Within DFT-r2SCAN, the neutral O vacancy in PZT 25/75 in I4mm, tetragonal (O-rich) is found to have a ΔEf of 5.1 eV. Sr3Ga3TaSi2O14 in P321 was studied in an estimate of Ce³⁺'s light (PBEsol ΔSCF and a learned potential's force constants), where its estimated Ce³⁺ Stokes shift equals 0.28 eV and its estimated FWHM of each of the two Ce³⁺ emission bands at 300 K equals 213 meV. Within HSEsol, Ag₈CaGa₈Mg₁₅Te₃₂ in I4̄, tetragonal is found to have a magnetic moment of 0.0 μB per atom. Within r²SCAN+rVV10, intermetallic PtCuSn₂ in P3̄m1, trigonal is found to have a shear elastic modulus of 40 GPa and a Young modulus of 107 GPa. Within DFT-r2SCAN, the indium aluminum oxide InAlO₃ in P6₃/mmc, hexagonal is found to have a cell volume per atom of 11 A^3/atom. The (10-14) surface of RbSbTe2 in R-3m was studied in r²SCAN+rVV10, where its ionization potential (IP) equals 4.3 eV. Within DFT-r2SCAN, the holmium nickel gallium hydride Ho₄Ni₄Ga₁₆H in Cm, monoclinic (spin-restricted) is found to have a cell volume per atom of 16 A^3/atom. Within r²SCAN+U, the (10-1) surface of BaV3O8 in P21/m is found to have an ionization potential (IP) of 6.3 eV. Within DFT-HSE06, BeCdSn2As4 in I-42m is found to have a computed Eg of 0.7 eV. Within DFT-HSE06, Sr2Sb2O7 in Imma is found to have a Nv*K* (electrons, HSE06) of 1, an effective mass m* of electrons along the axis of smallest mass from the HSE06 hybrid functional of 0.32 m_e, a HSE06 conduction-band effective mass in the heavy-mass direction of 0.35 m_e, an assured HSE06 conduction-band complexity factor of 1, an assured electron DOS mass mde calculated with the HSE06 hybrid functional of 0.33 m_e and a minimum vertical separation between the two lowest conduction bands near the CBM (HSE06, up to 5 eV) of 3.29 eV. The (001) facet of molybdenum manganese boride Mo₂MnB₂ in P4/mbm, tetragonal (slab: large) was studied in RPBE, where its DFT-RPBE adsorption energy E_ads of Cl equals -2.14 eV. intermetallic MnIr₂ in C2/m, monoclinic was studied in DFT-r2SCAN, where its computed Eg equals 0.0 eV. Within DFT-r2SCAN, Mg₁₅O₄₈OsSi₁₆ in Cm, monoclinic is found to have a calculated density of 4.47 g/cm³, an energy relative to competing phases of 299 meV per atom and an atomization energy per atom of 5.77 eV/atom. Within RPA, on RPBE's structures, the (0001) facet of intermetallic HfRe₂ in P6₃/mmc, hexagonal is found to have a CO adsorption energy (RPA) of -2.04 eV. The (211) facet of zirconium tantalum silicide Zr₂TaSi₂ in P4/mbm, tetragonal was studied in BEEF-vdW, on RPBE's structures, where its H adsorption energy (BEEF-vdW) equals -1.21 eV. Within DFT-r2SCAN, BiNbO₂₂Sr₄V₆ in P1, triclinic is found to have a compression modulus of 78 GPa. Within DFT-HSE06, the lanthanum tin sulfide La₁₂Sn₅S₂₈ in P1, triclinic is found to have a computed Eg^SOC of 2.39 eV. intermetallic YAg₄Cd₈ in I4/mmm, tetragonal was studied in r²SCAN+rVV10, where its cell volume per atom equals 20 A^3/atom. Within DFT-r2SCAN, Na2Zn2Se3 in C2/c is found to have a r2SCAN electronic dielectric constant of 5.05. The (101̄4) facet of rubidium lutetium selenide RbLuSe₂ in R3̄m, rhombohedral was studied in the study of adsorption in HSE06 (starting from r²SCAN+rVV10's structures), where its HSE06 adsorption energy of H equals 1.73 eV. Within DFT-r2SCAN, the (114) facet of hafnium niobium boride HfNb₂B₄ in Immm, orthorhombic is found to have a surface formation energy of 3.2 J m⁻². Within r²SCAN+rVV10, Ge2Te3 in P-31m is found to have a cell volume per atom of 30 A^3/atom. Measurements on YAlO3 (P63/mmc) find a volume of 12.34 Å³/atom (diffraction). yttrium monoaluminate in Pnma, orthorhombic was studied in DFT-r2SCAN, where its cell volume per atom equals 10 A^3/atom. Within DFT-r2SCAN, Ca3AlN in Pm-3m is found to have a calculated density of 2.28 g/cm³, an energy relative to competing phases of 78 meV per atom, an atomization energy per atom of 3.52 eV/atom and an electronic density of states at the Fermi level N(EF) of 0.60 per eV per atom. Within r²SCAN, with a core hole, intermetallic Gd₂MgIr₂ in Immm, orthorhombic (element: Ir) is found to have a mean Ir 4f7/2 core-level binding energy from core-hole calculations of 59.54 eV and a range of Ir 4f7/2 core-level binding energies across sites of 0.00 eV. Within DFT-r2SCAN, the barium rhodium antimonide Ba₂Rh₁₂Sb₇ in P6̄, hexagonal is found to have a calculated density of 9.82 g/cm³, an energy relative to competing phases of 27 meV per atom, an atomization energy per atom of 4.69 eV/atom and an electronic density of states at the Fermi level N(EF) of 0.72 per eV per atom. The (111̄) facet of La₂O₄ in C2/m, monoclinic was studied in DFT-r2SCAN, where its ionization potential (IP) equals 5.0 eV. As measured, CaWO4 (I41/a) has a shear modulus of 37 GPa and a Young's modulus of 96 GPa. scheelite-type calcium wolframate was studied in DFT-r2SCAN, where its shear elastic modulus equals 38 GPa and its Young modulus equals 100 GPa. Measurements on MgB2 (P6/mmm) find a volume of 9.68 Å³/atom (diffraction). Within DFT-r2SCAN, AlB2-type magnesium diboride in P6/mmm, hexagonal is found to have a cell volume per atom of 10 A^3/atom. A neutral Mn vacancy in MnPt5Ge in P4/mmm (Mn-rich) was studied in DFT-r2SCAN, where its ΔEf equals 3.4 eV. Ag₈AsIn₈Se₈Te₇ in C2, monoclinic was studied in HSEsol, where its calculated density equals 5.97 g/cm³ and its energy relative to competing phases equals 46 meV per atom. The (221) surface of Pd6BiSb in Pmma was studied in DFT-r2SCAN, where its E_vac − EF equals 4.6 eV.